GLLB-SC gives ilmenite-type MgO3Sn a calculated smallest direct gap of 5.474 eV.

PBEsol predicts that an AlAs2In3P2(010) slab (space group Cm, #8) (slab thickness = 4.1 Å) has a calculated smallest direct gap of 1.839 eV.

Experiment gives TlGaS2 (monoclinic, C2/c) a smallest direct gap of 2.62 eV (single crystal, low temperature, exciton peak plus estimated exciton binding energy, exciton absorption). r²SCAN+D4 gives TlGaS2 (space group P3m1) a calculated smallest direct gap of 0.807 eV.

In experiments on bulk O2Si (P42/mnm), the optical gap is 8.75 eV (single crystal, 290 K, optical absorption threshold). PBE0@PBE predicts that a beta-cristobalite O2Si(110) slab (space group I-42d, #122) (slab thickness = 8.9 Å) has a calculated smallest direct gap of 6.295 eV.

HSE06@PBE gives AuAlS3 (space group Cc) a calculated smallest direct gap of 1.319 eV.

HSE06@PBE gives a 2D slab of CdP2S6Sn (space group R-3, #148) (2-layer) a calculated smallest direct gap of 2.446 eV.

PBE+D3(BJ) gives a 2D slab of Sc2Te3 (space group R-3m, #166) (2-layer) a calculated smallest direct gap of 0.969 eV.

In the lab, K3Sb (cubic, Fm-3m) shows a band gap of 1.4 eV (p-type). PBE predicts that the (110) surface of cubic K3Sb (space group Fm-3m) (5.9 Å film) has a calculated smallest direct gap of 0.200 eV.

revTPSS gives the (001) surface of LiAlO2 (space group P41212) (14.1 Å film) a calculated smallest direct gap of 4.064 eV.

When BP (F-43m) is measured, the smallest direct gap is 4.25 eV (film, photo- and electroreflectance). HSE06@PBE predicts that a zincblende BP(110) slab (space group F-43m, #216) (slab thickness = 6.4 Å) has a calculated smallest direct gap of 2.410 eV.

Measurements on bulk OPb (P4/nmm) find a smallest direct gap of 2.84 eV (300 K, optical absorption). LDA gives a 2D slab of OPb (space group P4/nmm, #129) (1 ML) a calculated smallest direct gap of 2.562 eV.

PBEsol predicts that Cd2S3Zn (space group C2, #5) has a calculated smallest direct gap of 1.242 eV.

PBEsol+D3(BJ) gives a 2D slab of In4SSe3 (space group Pm, #6) (2-layer) a calculated smallest direct gap of 1.190 eV.

Measurements on bulk Ge2In2O7 (C2/m) find a band gap of 4.43 eV. optB86b-vdW gives a monoclinic Ge2In2O7(110) slab (slab thickness = 10.6 Å) a calculated smallest direct gap of 1.639 eV.

HSE06 gives a 2D slab of HfS10Sn4 (space group C2/m, #12) (1 ML) (remark: doubtful: the k-mesh, or the interpolation on it, may be too coarse) a calculated smallest direct gap of 2.282 eV.

HSE06@PBE gives a 2D slab of In3SSe2 (space group Cm, #8) (2-layer) a calculated smallest direct gap of 1.852 eV.

HSE06@PBE predicts that Mo4SSe7 (space group Cm, #8) has a calculated smallest direct gap of 1.756 eV.

When AlAs (F-43m) is measured, the smallest direct gap is 3.01 eV (300 K). HSE06@PBE gives zinc-blende AlAs (space group F-43m) a calculated smallest direct gap of 2.538 eV.

PBE+D3(BJ) gives Ga5In3Se8 (space group Cm, #8) a calculated smallest direct gap of 0.534 eV.

HSE06@PBE predicts that a 2D slab of GaInSe2 (space group P-3m1, #164) (3-layer) has a calculated smallest direct gap of 1.513 eV.

LAK predicts that an Al5As3PSb(11-20) slab (space group R3m, #160) (slab thickness = 8.2 Å) has a calculated smallest direct gap of 1.698 eV.

In the lab, bulk ClNa (Fm-3m) shows a band gap of 8.77 eV (direct). PBE+D3(BJ) gives a rocksalt ClNa(110) slab (slab thickness = 12.1 Å) a calculated smallest direct gap of 4.300 eV.

HSE06 predicts that a Ge5SSeTe3(010) slab (space group Cm, #8) (slab thickness = 6.2 Å) has a calculated smallest direct gap of 1.151 eV.

PBE0@PBE predicts that a BiS2(001) slab (space group C2/m, #12) (slab thickness = 13.2 Å) has a calculated smallest direct gap of 2.740 eV.